First-principles data

SrGdO4 (Cm), on the lattice of SrLaO4 | hybrid DFT (HSE06) (remark: doubtful: the cells may be in different spin or electronic states, so their differences needn't come from the stated change) | net magnetic moment: 1.00 μB per atom
trigonal LaMnSbO6 (P312), (10-10)-plane biaxial strain: -2% | DFT (PBEsol) | net magnetic moment: 0.33 μB per atom
tetragonal TaV2N3 (P4/mmm), lattice parameters set to TaNb2N3 values | DFT (PBEsol) | net magnetic moment: 0.16 μB per atom
Y2Mn2FeCoGe4 (C222) | PBEsol+SOC (remark: doubtful: the result may owe much to the strain of another method's geometry) | net magnetic moment: 0.65 μB per atom
Mn2AlB2 MAB phase (Cmmm), +2% biaxial strain in the (001) plane | DFT (LDA) | net magnetic moment: 0.15 μB per atom
hexagonal MnGa2Sn6 (P-62m) | LAK (remark: not the ground state) | net magnetic moment: 0.37 μB per atom
tetragonal MgFeNi2C (P4/mmm), ε = -1.5% along [100], all other strain components zero | PBEsol+SOC | net magnetic moment: 0.02 μB per atom
Ti2Ag4Ni2B (I4/mmm) | PBEsol+SOC | net magnetic moment: 0.39 μB per atom
monoclinic Sr3FeCu2O6 (C2/m), lattice parameters set to Ca3FeCu2O6 values | LDA+SOC | net magnetic moment: 0.28 μB per atom
cubic Mn2CoAl (F-43m), shear strain of +4.5% between the [110] and [001] directions | PBEsol+SOC (remark: doubtful: the result may owe much to the strain of another method's geometry) | net magnetic moment: 1.76 μB per atom [experiment: unstrained Mn2CoAl (inverse Heusler, F-43m): saturation moment per atom 0.487 μB (arc-melted)]
orthorhombic HfCrPt4 (Pmmm) | rev-vdW-DF2 (remark: not the ground state) | net magnetic moment: 0.32 μB per atom
orthorhombic HfV2O (Cmmm) | DFT (r2SCAN) | net magnetic moment: 0.26 μB per atom
cubic BaFeO3 (Pm-3m), (111)-plane biaxial strain: +2.4%, cell clamped out of plane | HISS | net magnetic moment: 0.80 μB per atom [experiment: unstrained BaFeO3 (cubic perovskite, Pm-3m): saturation moment per atom 0.7 μB (powder, in a saturating field, magnetisation)]
monoclinic VHf2S2Se4 (C2) | DFT (r2SCAN) | net magnetic moment: 0.12 μB per atom
tetragonal Co2FeGa (P4/mmm) | TM | net magnetic moment: 1.24 μB per atom [experiment: Co2FeGa (Fm-3m): saturation moment per atom 1.292 μB]
CuCl3 (C2/m), -3.6% uniaxial strain along [001] | HISS | net magnetic moment: 0.00 μB per atom
AlB2-type CrB2 (P6/mmm) | DFT (PBEsol) | net magnetic moment: 0.19 μB per atom
trigonal CoPdNi4 (P3m1) | r²SCAN+rVV10 | net magnetic moment: 0.86 μB per atom
orthorhombic Cr2CuRuNi2Ga2 (C222) | DFT (PBEsol) (remark: not the ground state) | net magnetic moment: 0.55 μB per atom
NaCuAsO4 (I-4) | DFT (r2SCAN) | net magnetic moment: 0.14 μB per atom
CuCrSe2 (R3m) | v2-sregTM | net magnetic moment: 0.75 μB per atom
tetragonal Rh6CuNiAl4 (I4/mmm) | DFT (PBEsol) | net magnetic moment: 0.14 μB per atom
cubic Pd2NiSn (Fm-3m), lattice parameters set to Pd2AgSn values | DFT (PBEsol) | net magnetic moment: 0.00 μB per atom
orthorhombic MnPt5 (Cmmm), (010)-plane biaxial strain: +2% | hybrid DFT (HSE06) | net magnetic moment: 1.02 μB per atom
CaFeOS (Cmc21), on the lattice of CaCoOS | hybrid DFT (HSE06) | net magnetic moment: 0.00 μB per atom
tetragonal WCu2Ni (P4/mmm), lattice parameters set to WRu2Ni values | r²SCAN+rVV10 | net magnetic moment: 0.71 μB per atom
FeCuC5N6O (I4mm), -1.2% biaxial strain in the (001) plane | r²SCAN+rVV10 | net magnetic moment: 0.07 μB per atom
tetragonal NiPt2 (I4/mmm) | LDA (VWN) | net magnetic moment: 0.42 μB per atom
EuSi2 (I4/mmm) | hybrid DFT (HSE06) | net magnetic moment: 2.32 μB per atom
MnS2 (R-3m), +2.4% biaxial strain in the (0001) plane | r²SCAN+rVV10 | net magnetic moment: 1.00 μB per atom
Rb2MnSnS4 (I-42m) | DFT (PBEsol) | net magnetic moment: 0.00 μB per atom
FePtCoNi5 (P4/mmm) | DFT (r2SCAN) | net magnetic moment: 1.14 μB per atom